- triclinic InMoO3 (space group P-1): r2SCAN+U (remark: without scattering by spins) κL along a at 300 K (BTE, r2SCAN+U) 4.44 W m-1 K-1, κ_lat,b (300 K, BTE, r²SCAN+U) 3.55 W m-1 K-1, c-axis lattice thermal conductivity at 300 K from the Boltzmann transport equation with r2SCAN+U 4.13 W m-1 K-1, lattice thermal conductivity along the most conductive direction at 300 K (BTE, r2SCAN+U) 5.84 W m-1 K-1, orientation-averaged κph at 300 K with all elements monoisotopic (Boltzmann transport, r2SCAN with a Hubbard U correction) 4.43 W m-1 K-1
- Ir3Ge7-type Mo3Sb7, (3 2 1) facet: r2SCAN surface energy per unit area 1.1 J m⁻²
- monoclinic Na4Mn5O12 (space group C2): HSE06 calculated Eg (direct) 3.13 eV
- Ti2NbAl (space group Cmcm): r2SCAN with the coupling to phonons Sommerfeld constant from r2SCAN with any spin-orbit coupling correction included 9.22 mJ/(mol K²)
- monoclinic GdS2 (space group P21/c): HSE06 (remark: without scattering by spins) HSE06 lattice thermal conductivity in the a direction at 300 K from the phonon BTE 2.63 W m-1 K-1, BTE-calculated LTC along the b axis at 300 K using HSE06 2.88 W m-1 K-1, lattice thermal conductivity along the c axis at 300 K (BTE, HSE06) 2.73 W m-1 K-1, mean lattice contribution to the thermal conductivity at 300 K with all elements monoisotopic (Boltzmann equation, HSE06) 2.77 W m-1 K-1, κL along the highest-κL direction (BTE, HSE06, 300 K) 2.88 W m-1 K-1
- tetragonal Mg2ZnN2 (space group I4/mmm): G₀W₀@r2SCAN (with r2SCAN's spin-orbit coupling added) calculated Eg^dir (G0W0+SOC) 1.68 eV, calculated offset of the smallest direct gap above the band gap in G0W0 with SOC 0.08 eV
- NdB3O6 (space group C2/c): r2SCAN (remark: 4f moments left out) net magnetic moment μ 0.0 μB per atom
- hexagonal Nb2InB (space group P63/mmc), wavelength: 633, thickness: 10: r2SCAN CIE 1976 colour parameter b* -2, C* value in CIELAB colour space 3, solar absorptance of a flat surface 49 %, visible light transmittance of a film 10 nm thick 26 %, energy width of the hyperbolic regime 0.00 eV, difference in %R between polarizations (λ = 633 nm) 8 points
- wurtzstannite Cu2ZnSnS4: strained cells' levels (r2SCAN, without spin-orbit coupling) DP constant for holes 1.9 eV
- tetragonal Ta2Ni9Cu (space group P4/mmm): r2SCAN bulk modulus B 228 GPa
- triclinic BiMnVO5 (space group P-1): r2SCAN+U frequency of the lowest-lying optic mode at the zone centre 61 1/cm
- Ti3Ag (space group P4/nmm): r2SCAN shear elastic modulus 39 GPa, elastic modulus (E) 106 GPa
- orthorhombic KVO3 (space group Pbcm): HSE06 calculated electronic band gap 4.8 eV; vs measured: band gap 3.1 eV (powder, 295 K, diffuse reflectance)
- wurtzite-derived Zn3MoN4, (0 1 0) facet: r2SCAN surface energy per unit area 1.0 J m⁻²
- BiGaS3 (space group P21/m), (101) surface: r2SCAN+rVV10 ionization energy 6.0 eV
- monoclinic Cs2TiSe4 (space group C2/m), (1 1 -1) facet: r2SCAN+rVV10 surface energy per unit area 0.2 J m⁻²